| Compound | Space group | System | measured | Theory | Remark | Result |
|---|---|---|---|---|---|---|
| ordered NaInSe0.5S1.5 | Cm | - | - | DFT (LDA) | - | volume 21 Å³/atom |
| Cr (chromium) | Im-3m | P = 2 GPa | Cr (Im-3m) at ambient pressure: volume 11.99 Å³/atom (diffraction) | DFT-PBEsol | - | volume 11 Å³/atom |
| Al3SrBa2Si3H3 | R3 | - | - | PET-OMAD-S (machine-learned potential) | - | formation energy -0.5 eV/atom |
| Ni2ZrSi2 | I4/mmm | - | - | DFT (LDA) | - | computed band gap 0.0 eV |
| ordered Ge0.5Si0.5C | P-4m2 | - | - | vdW-DF-cx | - | electron effective mass 0.30 m_e |
| alpha-titanium | P6_3/mmc | biaxial ε∥ = -1.6%, (0001) plane | unstrained Ti (P63/mmc): resistivity 45.35 μΩ cm (single crystal, in the basal plane, 273 K), resistivity 48 μΩ cm (single crystal, along c, 273 K), electron–phonon coupling constant 0.38 (by McMillan's formula, from Tc and Debye temperature, mu* = 0.13) | DFT-r2SCAN | - | lowest optical phonon at the zone centre (negative if imaginary) 141.7 cm⁻¹; resistivity from phonons at 300 K (in the basal plane) 43.82 μΩ cm; resistivity from phonons at 300 K (along c) 40.65 μΩ cm; electron-phonon coupling constant λ 0.499; electrons' mean free path at 300 K 3.195 nm |
| AlPO4 (aluminum phosphate) | I-4 | P = 4 GPa | AlPO4 (phase not stated) at ambient pressure: density 2618 kg/m³ (single crystal) | DFT-PBEsol | - | lattice constant a 4.631 Å; lattice constant c 7.375 Å; density 2.561 g/cm³; mean distance to the nearest neighbour 1.569 Å; shortest distance from O to its first shell of neighbours 1.534 Å; longest distance from O to its first shell of neighbours 1.534 Å |
| Zr2HfCN2 | I4mm | - | - | MACE-MPA-0 (machine-learned potential) | - | lowest optical phonon at the zone centre (negative if imaginary) 120.9 cm⁻¹ |
| NbTiCN | Pmm2 | - | NbTiCN (alloy, Fm-3m): Poisson's ratio 0.22 (sound velocity) | DFT-PBEsol | - | Poisson's ratio (Hill average) 0.304; longitudinal speed of sound in a polycrystal 8.114 km/s; transverse speed of sound in a polycrystal 4.308 km/s; elastic Debye temperature 653.9 K |
| TiSiC2 | R3m | - | - | DFT-PBE | doubtful: it includes the strain energy of another functional's geometry | formation energy -0.1 eV/atom |
| Zn2Li3 | R-3m | - | - | DFT-r2SCAN | - | resistivity at 300 K 15 μΩ cm |
| RuO2 (ruthenium dioxide) | P4_2/mnm | +2.25% axial strain along [110] at fixed cross-section | - | DFT-PBE | - | density of states within about 0.2 eV of the Fermi level 0.590 states/eV per atom; energy relative to the unstrained cell 7.804 meV/atom; uniaxial stress, positive in tension 9.938 GPa |
| zinc-blende boron nitride | - | uniaxial strain ∥ [110]: +1.2% | - | non-SCC DFTB (tight binding) | - | electron effective mass 0.53 m_e |
| Ru3NbTa2 | P4/mmm | - | - | DFT-PBEsol | - | volume 16 Å³/atom |
| Al2PSb | P-4m2 | - | - | PBE+D3 | - | volume 25 Å³/atom |
| WNbCN | P3m1 | - | - | DFT-PBEsol | - | resistivity from phonons at 300 K (in the basal plane) 21.75 μΩ cm; resistivity from phonons at 300 K (along c) 25.78 μΩ cm; electron-phonon coupling constant λ 0.290; electrons' mean free path at 300 K 9.874 nm |